| formula | symmetry | case | theory | remark | result | measured |
|---|---|---|---|---|---|---|
| cubic hafnium pyrovanadate | Pa-3, cubic | Ge-on-O substitution (next to 2 V), 1-in-28 replacement | DD-r2SCANH | doubtful | calculated width of the largest electronic gap close to EF 2.384 eV | - |
| orthorhombic GeO₂ (germania) | Pna2₁, orthorhombic | neutral interstitial H, calculated in a cell of 24 atoms | HSE06 hybrid DFT | - | calculated width of the largest electronic gap close to EF 5.027 eV; calculated energy separation between the highest filled and lowest empty states 0.000 eV | undoped GeO2 (rutile, P42/mnm): band gap = 4.68 eV |
| orthorhombic Y₂BiSbO₈ | Cmmm, orthorhombic | neutral O monovacancy (next to 1 Sb and 2 Y), calculated in a cell of 24 atoms | HSEsol | doubtful | calculated width of the largest electronic gap close to EF 1.050 eV | - |
| monoclinic Rb₃KAg₂P₂ | Pm, monoclinic | neutral K antisite on the Rb site (site 1 of 3), calculated in a cell of 32 atoms | BLYP | - | calculated width of the largest electronic gap close to EF 1.262 eV; calculated energy separation between the highest filled and lowest empty states 1.262 eV | - |
| monoclinic CsAgAu₂Se₂ | C2/m, monoclinic | neutral Au antisite on the Cs site, calculated in a cell of 36 atoms | r2SCAN meta-GGA | - | calculated width of the largest electronic gap close to EF 1.623 eV; calculated energy separation between the highest filled and lowest empty states 1.623 eV | - |
| monoclinic Ca₅As₄P₄ | C2/m, monoclinic | neutral interstitial Li, calculated in a cell of 26 atoms | LAK | - | calculated width of the largest electronic gap close to EF 1.444 eV; calculated energy separation between the highest filled and lowest empty states 0.000 eV | - |
| tetragonal Al₂TeSe₄ | I4/m, tetragonal | - | HSE06 hybrid DFT | - | calculated width of the largest electronic gap close to EF 2.237 eV; calculated energy separation between the highest filled and lowest empty states 2.237 eV | - |
| tetragonal CsNiC₂N₂Br | I4/mmm, tetragonal | neutral C antisite on the N site, calculated in a cell of 28 atoms | BEEF-vdW | doubtful | calculated width of the largest electronic gap close to EF 0.498 eV | - |
| orthorhombic Sc₃GaN₄ | Pmmm, orthorhombic | Zr-on-Sc substitution (site 3 of 4), doped with 8.33% zirconium | HSE06 hybrid DFT | - | calculated width of the largest electronic gap close to EF 1.261 eV; calculated energy separation between the highest filled and lowest empty states 0.000 eV | - |
| monoclinic Cs₂RbInI₄ | P2/m, monoclinic | Hg-on-In substitution, 1-in-4 replacement | mBEEF | - | calculated width of the largest electronic gap close to EF 2.658 eV; calculated energy separation between the highest filled and lowest empty states 0.362 eV | - |
| monoclinic Mg₃Cd₂HgTe₆ | Cm, monoclinic | neutral Te monovacancy (site 3 of 6), calculated in a cell of 36 atoms | r2SCAN meta-GGA | - | calculated width of the largest electronic gap close to EF 1.327 eV; calculated energy separation between the highest filled and lowest empty states 1.327 eV | - |
| tetragonal B₄P₂AsSb | P-4m2, tetragonal | neutral P self-interstitial, calculated in a cell of 32 atoms | HSE06 hybrid DFT | - | calculated width of the largest electronic gap close to EF 0.559 eV; calculated energy separation between the highest filled and lowest empty states 0.559 eV; net magnetic moment of the simulation cell (spin only) 1 Bohr magnetons; largest atomic spin magnetic moment 0.135 Bohr magnetons | - |
| tetragonal InGa₂AlAs₄ | I-4, tetragonal | neutral Ga monovacancy (site 1 of 2), calculated in a cell of 32 atoms | r2SCAN+D3(BJ)-ATM | - | calculated width of the largest electronic gap close to EF 1.038 eV; calculated energy separation between the highest filled and lowest empty states 0.000 eV | - |
| fergusonite gadolinium niobate | - | N-on-O substitution (3-fold site), 1-in-16 replacement | r2SCAN50 | doubtful | calculated width of the largest electronic gap close to EF 5.776 eV | undoped GdNbO4 (monoclinic fergusonite, C2/c): band gap = 4.93 eV (powder, UV-vis diffuse reflectance) |
| Pb5S3Se2 | C2/m | N substituting for S (site 1 of 2), 1 in 9 | HSE06 hybrid DFT | - | calculated width of the largest electronic gap close to EF 0.737 eV; calculated energy separation between the highest filled and lowest empty states 0.000 eV | - |
| orthorhombic La₂OS₂ | Ibam, orthorhombic | neutral S monovacancy, calculated in a cell of 30 atoms | HSE06 hybrid DFT | doubtful: the moment doesn't fit the electron count, so bands are partly filled on this k-mesh | calculated width of the largest electronic gap close to EF 1.914 eV; calculated energy separation between the highest filled and lowest empty states 0.000 eV; net magnetic moment of the simulation cell (spin only) 1.5 Bohr magnetons; largest atomic spin magnetic moment 0.044 Bohr magnetons | - |